| Formula | Space group | System | Method | Remark | Theoretical band gap [eV] | lab value |
|---|---|---|---|---|---|---|
| Ge2SSe | - | sheet | HSE06 | - | 1.51 | - |
| K2Sb2HfS6 | P-3 | - | HSEsol | - | 2.47 | - |
| α-quartz SiO2 | P3221 | - | PBE+D3(BJ) | - | 5.71 | band gap = 8.9 eV (α-quartz) |
| tetragonal Au2GaAlS4 | I-4 | - | HSE06@PBE | - | 1.18 | - |
| orthorhombic YScInN3 | Imm2 | biaxially strained by -2.4% in the (001) plane | SCAN | - | 1.41 | - |
| CsRbH2 | P4/mmm | - | WC | - | 2.03 | - |
| cubic ErVO3 | Pm-3m | - | HSEsol | doubtful | 0.00 | - |
| RbCd2AsS | I-4m2 | - | PBE+D3(BJ) | - | 0.00 | - |
| rhombohedral RbLiTaNbO6 | R3 | lattice fixed to that of KLiTaNbO6 | HSE06 | - | 4.00 | - |
| orthorhombic Cs2Pb2Br3I3 | Cmmm | biaxially strained by -0.75% in the (010) plane | PBE0@PBE | - | 2.39 | Cs2Pb2Br3I3 (alloy, Pnma): band gap = 2.17 eV (film, 295 K, optical absorption) |
| CdZnGe4O10 | Amm2 | -2.4% biaxial strain in the (001) plane | HSE06 | - | 2.90 | - |
| open-framework Si (Si24) | - | - | GW (G₀W₀@PBE) | - | 1.00 | band gap = 1.3 eV (Si24, orthorhombic, direct, approximate value) |